Li2BrClF8 (space group P-4)
functional: DFT (r2SCAN)
remark: doubtful
harmonic average of the effective mass of holes over crystal directions: 5.617 m_e

Y2ScRh3Ni3In3 (space group Imm2), +1% biaxial strain in the (010) plane
functional: HSE12s
volume: 17.1 Å3/atom

BrCaCsI3Rb (space group Imm2, no. 44)
functional: DFT (PBEsol)
remark: without LO-TO splitting
maximum zone-center phonon frequency (no LO-TO splitting): 217 cm⁻¹

Mg2O3Zn (space group Immm, no. 71)
functional: DFT (PBEsol)
remark: without LO-TO splitting
maximum zone-center phonon frequency (no LO-TO splitting): 485 cm⁻¹

Ag2PbSe2 (space group I4/mmm, no. 139)
functional: MS0
remark: doubtful
harmonic average of the effective mass of holes over crystal directions: 0.236 m_e

Pb3Hf2ZrO9 (space group P3m1)
functional: WC
remark: doubtful: it includes the strain energy of another functional's geometry
formation energy per atom: -2.64 eV per atom

SrCaAl2Si2O8F2 (space group C2)
functional: DFT (r2SCAN)
direction-averaged optical dielectric constant: 2.787
isotropically averaged refractive index n(λ → ∞): 1.669

Al2B4N5P (space group R3, no. 146)
functional: N12
harmonic average of the effective mass of holes over crystal directions: 1.208 m_e

BiPZn (space group I2_12_12_1, no. 24)
functional: AM05
volume: 23.0 Å3/atom

SmNi2P2 (space group Fmmm)
functional: PBEsol+SOC
magnetization M: 0.00 μB/atom

wurtzite indium(III) phosphide
functional: PET-MAD-S 1.6 (machine-learned potential)
remark: without LO-TO splitting
maximum zone-center phonon frequency (no LO-TO splitting): 322 cm⁻¹
expt.: InP (zinc blende, F-43m): highest zone-centre phonon = 305 cm⁻¹ (single crystal, 300 K, Raman scattering)

Zr3S2Se4 (space group R3), at 1.5 GPa
functional: HSE06+D3
wavenumber of the lowest-lying optical phonon at the Brillouin zone centre (negative if imaginary): 68.59 cm⁻¹

AlBa2Ge (space group R3m, no. 160)
functional: DFT (r2SCAN)
N(E) within ~0.2 eV of EF: 0.734 states/eV per atom
mean Fermi speed: 3.250 10⁵ m/s
Drude plasma energy ħω_p averaged over directions: 2.585 eV
basal-plane Drude plasma energy ħω_p: 2.824 eV
intraband plasma frequency ωp (E ∥ c): 2.022 eV
orientationally averaged ρλ figure of merit: 27.72 10⁻¹⁶ Ω m²

GeMoCSn (space group P-4m2)
functional: DFT-LDA
remark: doubtful: it includes the strain energy of another functional's geometry
formation energy per atom: 0.70 eV per atom

AuCl3K4 (space group Pm-3m, no. 221)
functional: MACE-MPA-0 (machine-learned potential)
speed of sound (longitudinal, polycrystalline): 3.227 km s⁻¹
aggregate shear-wave velocity VS: 1.717 km s⁻¹
θD^el: 175.6 K

GeMoSi3V (space group Cm, no. 8)
functional: DFT-LDA
N(E) within ~0.2 eV of EF: 0.347 states/eV per atom